DFT results

## fluorite-type Al₂Pt in Fm3̄m
PET-OMat-S (machine-learned potential) results
bulk modulus: 132 GPa

## AlFe₂Mo in Fm3̄m, constrained to the CrFe₂Al lattice
SevenNet-l3i5 (machine-learned potential) results
bulk modulus: 291 GPa

## NbN in Fm3̄m
vdW-DF-cx results
bulk modulus: 322 GPa
lab value: bulk modulus = 348 GPa

## AuMn in Pm3̄m
PBE results
remark: not the ground state
bulk modulus: 114 GPa